DFT results

monoclinic As3Ga7InP5 [Cm, #8], -1% [010] uniaxial strain
functional: MACE-MPA-0 (machine-learned potential)
strain energy per atom: 0.744 meV/atom
uniaxial stress (+ tensile, − compressive): -1.056 GPa

hexagonal BCIn [P-6m2, #187]
functional: r2SCAN meta-GGA
volume per atom: 12.4 Å³/atom

orthorhombic O3PbSn [Amm2, #38]
functional: B3LYP
calculated min. direct gap: 4.588 eV
lab value: O3PbSn (Fd-3m): band gap = 2.8 eV (powder, UV-vis diffuse reflectance)

rhombohedral KS2Y [R-3m, #166]
functional: DFT (PBEsol)
calculated E_g: 2.25 eV
lab value: KS2Y (R-3m): band gap = 4.01 eV (doped, band edge in photoluminescence excitation)